[PET-OMat-S (machine-learned potential)] Zr2Ag2In3Sn [Fmmm, #69]: E_f = -0.28 eV per atom
[r2SCAN] RbCaCO3F [P-6m2, #187]: average volume per atom = 15.0 Å³ per atom; vs observed: RbCaCO3F (P-62m): volume = 15.51 Å³/atom (293 K, diffraction)
[r2SCAN] LaCu2Zn4 [I4/mmm], Ca substituting for La, 1 in 4: substitutional energy = 0.11 eV
[PBEsol] Mg2V2O7 [P-1]: calculated max. energy gap near EF = 2.768 eV, calculated gap between the highest occupied and lowest unoccupied levels = 2.768 eV
[r²SCAN+SOC] LaRhPd2Al4 [R-3m, #166], neutral La monovacancy, pure-element reservoirs, 32-atom supercell: ΔEf = 3.59 eV
[r2SCAN] MgWPt2 [P4/mmm, #123], Cd on the Mg site, substituted fraction x = 1/8: DOS near EF (about ±0.4 eV) = 0.476 states/eV per atom
[HSE06+D3] Hf2S3Se [Pm, #6], two-dimensional crystal, 2 ML (remark: doubtful): EA = 4.93 eV
[vdW-DF-cx] V2RhPd2(101) surface [I4/mmm, #139], 8.0 Å thick film: E_vac − EF = 4.14 eV
[PBEsol] Y4RuIr2 [R-3m, #166], neutral H interstitial, pure-element reservoirs, 28-atom supercell: ΔEf = -0.71 eV
[r2SCAN] ZrS2 [Fd-3m], (001) surface, 7.7 Å film: calculated smallest direct gap = 0.920 eV
[PBEsol] Y3Ag3SnSe8 [R-3m, #166]: DOS near EF (about ±0.4 eV) = 0.259 states/eV per atom
[PBEsol] CaMg2MnSe4 [Fmmm, #69], neutral Ca monovacancy, supercell size: 32 atoms (remark: doubtful): calculated max. energy gap near EF = 0.280 eV
[r2SCAN] Hf2Co2Zn(010) surface [Immm, #71], 10.3 Å thick film: mean nearest-neighbour (NN) spacing = 2.392 Å, slab thickness between the outermost nuclei = 9.541 Å, min. internuclear distance = 2.140 Å
[PBEsol] zirconium mononitride (ZrN) [P-62m, #189]: average volume per atom = 12.9 Å³ per atom; vs observed: ZrN (Fm-3m): volume = 11.99 Å³/atom (diffraction)
[rVV10] Zr3Co2PtAl3(10-10) surface [P-62m, #189], 12.0 Å thick film: E_vac − EF = 4.02 eV
[PBEsol] Na2SrCoO4(100) surface [I-4, #82], 14.2 Å thick film: net spin moment = 0.38 μ_B/atom